Computed values

| compound | space group | case | method | remark | computed E_g [eV] | experimental value |
|---|---|---|---|---|---|---|
| BaIrGe | P4/nmm | (100) slab, 4.2 Å thick | DFT-LDA | - | 0.00 | - |
| Hf3ZrCN2 | R3m | - | DFT-LDA | - | 0.00 | - |
| Co2Pd6Ni | Fmmm | (100) slab, 5.7 Å thick | HSE06 hybrid DFT | - | 0.00 | - |
| Y3CuAl3Si2 | P-62m | (10-10) slab, 11.9 Å thick | HSE06 hybrid DFT | - | 0.00 | - |
| HfS2Cl2 | C2/m | - | B1WC | - | 2.58 | - |
| YAlCO | P63mc | (11-20) surface, 5.1 Å film | HSE06 hybrid DFT | - | 1.37 | - |
| Zr2O | P-3m1 | - | MS-PBEl | - | 0.00 | - |
| Ti3Te | Pm-3m | (111) surface, 14.1 Å film | mBEEF | - | 0.00 | - |
| Lu2ZrO5 | Cmcm | (001) slab, 10.7 Å thick | HSE06 hybrid DFT | - | 4.49 | - |
| SrPb2Se3 | Immm | - | DFT (PBEsol) | - | 1.16 | - |
| BaCaSn | Pnma | (010) surface, 10.5 Å film | HSE06 hybrid DFT | - | 0.71 | - |
| RbNaSe | P4/nmm | - | HSE06 hybrid DFT | - | 2.89 | - |
| Ti2Ni2CuAl5 | P4/mbm | (100) slab, 13.0 Å thick | HSE12 | - | 0.00 | - |
| Ta2SbO7F | Cmmm | - | HSE06 hybrid DFT | - | 3.26 | - |
| Mg6AgAl | I4/mmm | (100) slab, 4.5 Å thick | r2SCAN meta-GGA | - | 0.00 | - |
| Nb5AlSn2 | I4/mcm | (101) surface, 6.9 Å film | HISS | - | 0.00 | - |
| Y2LuScO6 | P21/c | (010) slab, 10.9 Å thick | DFT (PBEsol) | - | 3.29 | - |
| Ba4MnCuSi6 | Fmm2 | - | HSE06 hybrid DFT | not the ground state | 0.00 | - |
| Sc4Li2AlGa3 | Amm2 | - | HSE06 hybrid DFT | - | 0.00 | - |
| CuZnHgBSe4 | C2 | - | M05 | - | 2.35 | - |
| CsCuBr3 | I4/mmm | (100) slab, 14.6 Å thick | HSE06 hybrid DFT | - | 0.67 | bulk CsCuBr3 (orthorhombic, face-sharing octahedral dimers, C2221): band gap = 1.8 eV (powder, 300 K, diffuse reflectance UV-Vis) |
| WAs2 | Cmc21 | - | rev-vdW-DF2 | - | 0.00 | - |
| La4SnSe3 | I4/mmm | (100) slab, 15.4 Å thick | HISS | - | 0.00 | - |
| GaAl2As3 | Cmc21 | (100) slab, 12.0 Å thick | HSEsol | - | 1.95 | - |